crystal  symmetry  system  functional  remark  result  observed
Cu-Pd-Sn compound Cu2PdSn  P2_1/m, No. 11  -  DFT-r2SCAN  -  lattice constant a 4.799 Å; lattice constant b 4.450 Å; lattice constant c 5.535 Å; density 9.898 g/cm³; mean distance to the nearest neighbour 2.621 Å; β of the conventional cell 91.27 °  -
ordered Ge0.1Si0.9  Cm, No. 8  Ga replacing Si (GaSi) (site 1 of 9), site fraction 1/27  DFT-PBEsol  -  lattice constant a 12.82 Å; lattice constant b 3.856 Å; lattice constant c 9.454 Å; mean distance from the doped site to its 4 nearest neighbours 2.387 Å; change in volume per atom 0.385 %  -
Hg3STe2  P3m1, No. 156  -  DFT-r2SCAN  -  lattice constant a 4.508 Å; lattice constant c 11.03 Å  -
ordered Mg0.5Cd0.5S  R-3m, No. 166  Al replacing Cd (AlCd), site fraction 1/7  DFT-r2SCAN  -  lattice constant a 3.761 Å; lattice constant c 18.40 Å; mean distance from the doped site to its 6 nearest neighbours 2.518 Å; change in volume per atom -1.115 %  -
ZrTi3Si3Ge  Pm  Sb substituting for Si (site 2 of 3), under +2.4% of biaxial strain in the (001) plane (on the ordered crystal's own axes), 8.33% Sb  DFT-PBEsol  -  lattice constant a 5.215 Å; lattice constant b 3.731 Å; lattice constant c 7.112 Å; mean distance from the doped site to its 9 nearest neighbours 2.749 Å; change in volume per atom 1.124 %  -
ordered In0.6Ga0.4As0.4Sb0.6  Cm, No. 8  Si replacing As (SiAs) (next to 3 Ga and 1 In), site fraction 1/6  DFT-PBEsol  -  lattice constant a 14.53 Å; lattice constant b 4.321 Å; lattice constant c 10.70 Å; mean distance from the doped site to its 4 nearest neighbours 2.468 Å; change in volume per atom -0.670 %  -
ordered In0.5Ga0.5S  P-3m1, No. 164  As replacing S (AsS) (next to 3 Ga), x_As = 6.25%  PBE+D3(BJ)  -  lattice constant a 3.762 Å; lattice constant c 15.62 Å; mean distance from the doped site to its 3 nearest neighbours 2.433 Å; change in volume per atom 0.379 %  -
MoSiC2  P6_3mc, No. 186  -  DFT (LDA)  -  lattice constant a 3.070 Å; lattice constant c 11.05 Å; density 5.452 g/cm³; mean distance to the nearest neighbour 1.912 Å; shortest distance between two atoms 1.860 Å  -
Bi2GeO5  Cmc2_1, No. 36  -  DFT-r2SCAN  -  lattice constant a 15.72 Å; lattice constant b 5.519 Å; lattice constant c 5.401 Å  a = 15.667, b = 5.493, c = 5.376 Å (diffraction, on the paper's own axes)
C15 NbCr2  Fd-3m  Ti substituting for Cr, 1 in 16  DFT-PBE  -  lattice constant a 6.978 Å; mean distance from the doped site to its 6 nearest neighbours 2.530 Å; change in volume per atom 1.368 %  -
Ge3SSeTe  Cm, No. 8  biaxially strained by -1.5% in the (11-20) plane  DFT-PBE  -  lattice constant a 6.841 Å; lattice constant b 4.026 Å; lattice constant c 10.26 Å  -
ordered GaSe0.5S0.5  P3m1, No. 156  -  PBE+D3(BJ)  -  lattice constant a 3.682 Å; lattice constant c 15.59 Å; density 4.545 g/cm³; mean distance to the nearest neighbour 2.409 Å; mean spacing of the layers 7.796 Å  -
tin zinc oxide SnZn4O5  I-4, No. 82  -  DFT-PBEsol  -  lattice constant a 7.410 Å; lattice constant c 4.739 Å; density 5.874 g/cm³; mean distance to the nearest neighbour 2.014 Å; mean distance from Sn to its 4 nearest neighbours 2.261 Å  -
Ge2SiN4  Pm, No. 6  O replacing N (ON) (site 4 of 8), site fraction 1/16  DFT-PBEsol  -  lattice constant a 7.905 Å; lattice constant b 3.058 Å; lattice constant c 7.937 Å; mean distance from the doped site to its 3 nearest neighbours 1.855 Å; change in volume per atom 1.560 %  -
CdZn5S3Se3  P3m1, No. 156  -  DFT-r2SCAN  -  lattice constant a 3.949 Å; lattice constant c 19.58 Å  -
ZnGeO3 ilmenite  -  Ga replacing Ge (GaGe), site fraction 1/8  DFT-PBE  -  lattice constant a 5.059 Å; lattice constant c 14.03 Å; mean distance from the doped site to its 6 nearest neighbours 2.013 Å; change in volume per atom 0.196 %  -
hafnium molybdenum nitride HfMoN2  Pnnm, No. 58  -  DFT-PBEsol  -  lattice constant a 5.028 Å; lattice constant b 5.736 Å; lattice constant c 2.968 Å; density 11.74 g/cm³; mean distance to the nearest neighbour 2.216 Å; shortest distance between two atoms 2.215 Å  -
GaAl2PAs2  Cm, No. 8  -  DFT-r2SCAN  -  lattice constant a 13.14 Å; lattice constant b 3.965 Å; lattice constant c 5.603 Å; density 3.828 g/cm³; mean distance to the nearest neighbour 2.400 Å; mean distance from As to its 4 nearest neighbours 2.451 Å  -
MoSSe  P-3m1, No. 164  Cl replacing S (ClS), site fraction 1/8  PBE+D3(BJ)  -  lattice constant a 3.210 Å; lattice constant c 12.42 Å; mean distance from the doped site to its 3 nearest neighbours 2.490 Å; change in volume per atom -0.176 %  -
ordered In0.5Ga0.5As  P3m1, No. 156  Zn replacing Ga (ZnGa), -1.5% biaxial strain in the (0001) plane, 1/9 doping  DFT-PBE  -  lattice constant a 4.147 Å; lattice constant c 7.018 Å; mean distance from the doped site to its 4 nearest neighbours 2.497 Å; change in volume per atom 0.174 %  -
Co-Pt-Al compound CoPtAl2  P4/mmm, No. 123  -  DFT-PBEsol  -  lattice constant a 2.966 Å; lattice constant c 5.837 Å  -
tantalum niobium nitride TaNbN  P31m, No. 157  C replacing N (CN) (site 2 of 2), site fraction 1/9  DFT-PBE  -  lattice constant a 5.328 Å; lattice constant c 4.966 Å; mean distance from the doped site to its 6 nearest neighbours 2.167 Å; change in volume per atom 0.383 %  -
ordered TaGa0.5Al0.5  Pmmm, No. 47  -  DFT-PBEsol  -  lattice constant a 2.809 Å; lattice constant b 4.133 Å; lattice constant c 5.613 Å; density 11.69 g/cm³; mean distance to the nearest neighbour 2.799 Å; shortest distance between two atoms 2.792 Å  -
Sb2S2Te  C2/m, No. 12  -  PBE+D3(BJ)  -  lattice constant a 6.952 Å; lattice constant b 4.018 Å; lattice constant c 9.650 Å; density 5.522 g/cm³; mean distance to the nearest neighbour 2.774 Å; mean distance from S to its 3 nearest neighbours 2.687 Å  -
HfSSe  P3m1, No. 156  -  PBE+D3(BJ)  -  lattice constant a 3.660 Å; lattice constant c 29.55 Å  -
Li-Au-Sn compound LiAuSn2  P-3m1, No. 164  Cd replacing Li (CdLi), site fraction 1/9  DFT-r2SCAN  -  lattice constant a 4.382 Å; lattice constant c 5.538 Å; mean distance from the doped site to its 8 nearest neighbours 2.991 Å; change in volume per atom 0.961 %  -
tantalum tungsten silicide TaWSi4  C2/m, No. 12  -  DFT-PBE  -  lattice constant a 8.656 Å; lattice constant b 3.258 Å; lattice constant c 6.520 Å  -
ScZrCo2In  Cmmm  -  DFT (LDA)  -  lattice constant a 9.662 Å; lattice constant b 9.947 Å; lattice constant c 3.296 Å; density 7.734 g/cm³; mean distance to the nearest neighbour 2.540 Å; mean distance from Zr to its 6 nearest neighbours 2.629 Å  -
rutile NiF2  P4_2/mnm, No. 136  -  DFT-PBEsol  -  lattice constant a 4.629 Å; lattice constant c 3.040 Å  a = 4.65, c = 3.083 Å (rutile)
ordered Ta0.5Nb0.5P  Cm, No. 8  Si replacing P (SiP) (site 7 of 8), x_Si = 12.5%  DFT-PBE  -  lattice constant a 11.90 Å; lattice constant b 3.329 Å; lattice constant c 13.53 Å; mean distance from the doped site to its 6 nearest neighbours 2.598 Å; change in volume per atom 0.801 %  -
silver indium chromium oxide AgInCr2O8  I-4, No. 82  -  DFT-PBE  doubtful  lattice constant a 4.960 Å; lattice constant c 11.63 Å  -
ordered Cd0.5Hg0.5Te  P3m1, No. 156  -  DFT-PBEsol  -  lattice constant a 4.597 Å; lattice constant c 7.535 Å  -